Calculated properties

Task: estimate the r2SCAN+rVV10 result for orthorhombic Zr2MnLi4Br12 (space group Cmmm).
Answer: average volume per atom 25.3 Å³/atom

Task: estimate the time-dependent r2SCAN result for TcOs3Pt2Be2 (space group P4mm).
Answer: main peak position of the TDDFT energy-loss function 29.4 eV

Task: estimate the r2SCAN+rVV10 result for Li2BaSnS4 (space group I-42m).
Answer: net spin moment 0.00 Bohr magnetons per atom

Q: What does r2SCAN+rVV10 give for tetragonal SnAlNaS4 (space group I-4)?
A: The CBM effective mass is 0.53 m₀.

Task: estimate the HSE06 result for orthorhombic TiAgO2F (space group Ima2).
Answer: theoretical Eg (direct) 3.18 eV

Task: estimate the HSE06 result for orthorhombic ordered Cs0.5Rb0.5PS3 (space group Imm2).
Answer: average volume per atom 31.7 Å³/atom

As measured, FeSn (P6/mmm) has a volume of 18.15 Å³/atom (diffraction).
Task: estimate the r2SCAN result for kagome FeSn (space group P6/mmm).
Answer: average volume per atom 18.4 Å³/atom

Q: What does r2SCAN+U give for tetragonal lanthanum nickel manganite (La2NiMnO6) (space group I4/m)?
A: The DOS effective mass of electrons mde is 1.23 m₀, the minimum CB to CB+1 separation ΔE_min around the CBM is 1.34 eV, the minimum directional electron effective mass is 0.90 m₀, the m*e along the heaviest axis is 1.33 m₀, the energy separation to the next conduction band at the CBM is 1.59 eV and the valence-band DOS effective mass is 2.97 m₀.

Task: estimate the r2SCAN+rVV10 result for trigonal Ta2Si2CN4 (space group P-3m1).
Answer: crystal density 8.38 g/cc, energy above the lowest-energy combination of other phases 150 meV atom⁻¹, atomization energy per atom 6.99 eV per atom and density of states at the Fermi level 0.15 per eV per atom

Task: estimate the DD-r2SCANH with spin-orbit coupling result for orthorhombic SnZrO4 (space group Pnc2).
Answer: theoretical band gap 5.80 eV

Q: What does r2SCAN give for monoclinic LiSbO2 (space group C2/c)?
A: The crystal density is 4.75 g/cc, the energy above the lowest-energy combination of other phases is 65 meV atom⁻¹ and the atomization energy per atom is 4.14 eV per atom.

Task: estimate the r2SCAN result for hexagonal LuRb3Ge3O9 (space group P6_3/mmc).
Answer: theoretical Eg (direct) 3.72 eV

Task: estimate the r2SCAN, quasi-harmonic to first order result for hexagonal Nb2Zr3Ge3B (space group P6_3/mcm).
Answer: mean linear thermal expansion coefficient at room temperature from r2SCAN 7.1 ppm/°C, linear thermal expansivity α averaged from 300 K to 1000 K using the r2SCAN meta-GGA 7.6 ppm/°C, average Grüneisen parameter at room temperature (r2SCAN) 1.55 and constant-volume thermal pressure coefficient at room temperature from the r2SCAN functional 3.44 MPa/K

Task: estimate the r2SCAN+rVV10 result for Na2HfSe3 (space group Fddd).
Answer: average volume per atom 23.1 Å³/atom

Task: estimate the r2SCAN result for tetragonal Sc2PtN2 (space group I4/mmm).
Answer: crystal density 8.38 g/cc, energy above the lowest-energy combination of other phases 48 meV atom⁻¹, atomization energy per atom 6.37 eV per atom and density of states at the Fermi level 0.08 per eV per atom

Q: What does HSE06 give for M'-LuTaO4 (space group P2/c)?
A: The theoretical Eg (direct) is 6.10 eV and the theoretical E_gap with SO coupling is 5.72 eV.